formula  space group  system  method  result  experimental value
BaNbVO$_6$  #26  -  HSE06 hybrid DFT  calculated band-gap energy 3.01 eV  -
Ba$_4$ZrAs$_4$  #14  temperature: 300  r2SCAN meta-GGA  phonon thermal conductivity κ$_{ph}$ in the direction where it is highest, from the Boltzmann equation with r2SCAN at 300 K 0.63 W/m-K; average LTC at 300 K excluding isotope scattering, from r2SCAN Boltzmann transport calculations 0.60 W/m-K; four-phonon (4ph) share of scattering among the phonons responsible for heat transport at 300 K from the Peierls–Boltzmann equation in r2SCAN 13.1 %; phonon mean-free-path at a normalised accumulated thermal conductivity of 0.5 at 300 K (Peierls–Boltzmann equation, r²SCAN) 15.4 nm; lattice thermal conductivity along the a axis at 300 K from the Boltzmann transport equation with r2SCAN 0.61 W/m-K; lattice thermal conductivity along the b axis at 300 K (BTE, r2SCAN) 0.62 W/m-K  -
AlTaO4  Pbcn  temperature: 300  r2SCAN meta-GGA  phonon thermal conductivity κ$_{ph}$ in the direction where it is highest, from the Boltzmann equation with r2SCAN at 300 K 14.02 W/m-K; average LTC at 300 K excluding isotope scattering, from r2SCAN Boltzmann transport calculations 11.23 W/m-K; four-phonon (4ph) share of scattering among the phonons responsible for heat transport at 300 K from the Peierls–Boltzmann equation in r2SCAN 5.0 %; phonon mean-free-path at a normalised accumulated thermal conductivity of 0.5 at 300 K (Peierls–Boltzmann equation, r²SCAN) 48.3 nm; lattice thermal conductivity along the a axis at 300 K from the Boltzmann transport equation with r2SCAN 14.02 W/m-K; lattice thermal conductivity along the b axis at 300 K (BTE, r2SCAN) 6.91 W/m-K  AlTaO4 (C2/m): thermal conductivity = 3.9 W/(m K) (polycrystal, 94.5% dense, 298 K, laser flash with DSC heat capacity)
Na$_2$O  #225  temperature: 300, grain: 20  Boltzmann equation in the hybrid HSE06  average lattice thermal conductivity at 300 K from the Boltzmann transport equation (HSE06) 9.18 W/m-K; smallest principal value of the HSE06 BTE lattice thermal conductivity tensor at 300 K 9.18 W/m-K; anisotropy factor κ$_{lat}$(max)/κ$_{lat}$(min) at T = 300 K from the BTE with the HSE06 hybrid functional 1.00; HSE06-BTE average phonon linewidth normalized by frequency at 300 K 5.14 %; off-diagonal fraction κ$_{OD}$/κ$_L$ at 300 K from phonon Boltzmann transport at the HSE06 level 3.87 %; isotropically averaged κ$_{ph}$ for 20 nm grains at 300 K at the HSE06 level 5 W/m-K  -
Mg$_2$In (11$\bar{2}$0)  #189  -  r2SCAN meta-GGA  surface energy 0.73 J/m2  -
CaPb3TeS3  Pm-3m  -  r2SCAN meta-GGA  ρ 6.48 g/cc; signed distance to the hull of all other phases (positive above) 112 meV atom⁻¹; cohesive energy (E$_{coh}$) 3.67 eV/atom  -
Sc$_2$Al$_5$Si  #123  -  DFT (PBEsol)  magnetic moment per atom 0.00 μ_B/atom  -
LiSc2O3  Cmmm  -  isotropic Eliashberg theory in r²SCAN  superconducting T$_c$ within the isotropic approximation to Eliashberg theory 1.9 K  -
Ba$_8$O$_7$  #123  -  r²SCAN+rVV10  formation energy -2.60 eV/atom  -
LiScAl$_2$  #225  -  r²SCAN+rVV10  magnetic moment per atom 0.00 μ_B/atom  -
ScBeB$_2$  #63  -  isotropic Eliashberg theory in PBEsol  superconducting T$_c$ within the isotropic approximation to Eliashberg theory 0.0 K  -
Na3Te2Br  R-3c  -  r²SCAN+rVV10  calculated band-gap energy 1.47 eV  -